DFT results

- Al2Ga2TiO8 (#12): DFT-PBEsol atomic volume 10.8 A^3/atom
- LaSc2N (#166): DFT-r2SCAN atomic volume 20.7 A^3/atom
- γ-copper(I) iodide, pressure: 1 GPa: DFT-PBEsol atomic volume 25.7 A^3/atom [expt.: CuI (F-43m) at ambient pressure: volume = 27.74 Å³/atom (diffraction)]
- RbScC2O6 (R-3): DFT-r2SCAN atomic volume 13.6 A^3/atom
- InAl2P2N (#44): DFT-PBEsol atomic volume 18.2 A^3/atom
- ordered Mg0.2Cd0.4Hg0.4Se (#119), -2.4% [110] uniaxial strain: DFT-PBEsol atomic volume 27.9 A^3/atom
- chlorine monofluoride (#14): DFT (LDA) atomic volume 16.0 A^3/atom
- MnBeZn2O4 (#121), -0.8% [110] uniaxial strain: DFT-PBEsol atomic volume 10.5 A^3/atom
- Nb2Mo2CN2 (#44): DFT-HSE06 atomic volume 11.3 A^3/atom
- YNiCuZn (#160): DFT-HSE06 atomic volume 17.1 A^3/atom
- ordered In0.4Ga0.4Al0.2P (#119): GFN1-xTB (tight binding) atomic volume 23.4 A^3/atom
- V8NiPd2Pt (#12): DFT-HSE06 atomic volume 13.2 A^3/atom
- 3R-niobium diselenide (#160), -1% (0001) biaxial strain: BEEF-vdW atomic volume 23.1 A^3/atom [expt.: unstrained NbSe2 (R3m): volume = 21.62 Å³/atom (diffraction)]
- PbSn5Te6 (#12): MACE-MPA-0 (machine-learned potential) atomic volume 33.2 A^3/atom
- potassium iodate (#173): optB88-vdW atomic volume 21.4 A^3/atom [expt.: KIO3 (P1): volume = 17.76 Å³/atom (diffraction)]
- Rb2BiOF5 (#107): DFT-HSE06 atomic volume 21.3 A^3/atom
- B1 aluminum antimonide: DFT-PBEsol atomic volume 23.0 A^3/atom [expt.: AlSb (F-43m): volume = 28.86 Å³/atom (diffraction)]
- fluorite-type nickel disilicide, +2.25% (110) biaxial strain: DFT-PBEsol atomic volume 13.4 A^3/atom [expt.: unstrained NiSi2 (Fm-3m): volume = 13.17 Å³/atom (diffraction)]
- NbVMo (#156): DFT-r2SCAN atomic volume 15.6 A^3/atom
- 1:2 ordered perovskite barium calcium tantalate: OFR2 atomic volume 14.5 A^3/atom
- GeGa2O4 (#40), +1% (010) biaxial strain: DFT-r2SCAN atomic volume 14.9 A^3/atom
- Zn3Mg2STe4 (R3m): SevenNet-l3i5 (machine-learned potential) atomic volume 29.5 A^3/atom
- MgCd2SSe2 (#156): BLYP atomic volume 23.1 A^3/atom
- BaAsF (#63): rev-vdW-DF2 atomic volume 24.2 A^3/atom
- LaAuAs (#194): HISS atomic volume 23.7 A^3/atom
- ZrTaSe2Te2 (#156): SCAN+rVV10 atomic volume 26.1 A^3/atom
- MgScSi2 (#123): DFT-r2SCAN atomic volume 17.0 A^3/atom
- germanium-II: HISS atomic volume 18.3 A^3/atom [expt.: Ge (Fd-3m): volume = 22.64 Å³/atom (298 K, diffraction)]
- sphalerite zinc selenide, pressure: 1 GPa: optB88-vdW atomic volume 23.4 A^3/atom [expt.: ZnSe (F-43m) at ambient pressure: volume = 22.76 Å³/atom (diffraction)]
- Au2Cu3 (#139), pressure: 3 GPa: DFT-HSE06 atomic volume 13.9 A^3/atom
- monoclinic silicon arsenide, pressure: 3 GPa: HSE06+D3(BJ) atomic volume 19.7 A^3/atom
- nickel dioxide (#186), +0.75% (0001) biaxial strain: rVV10 (remark: doubtful: it relaxed to a cell whose proportions differ from the given one's by over 8%) atomic volume 10.1 A^3/atom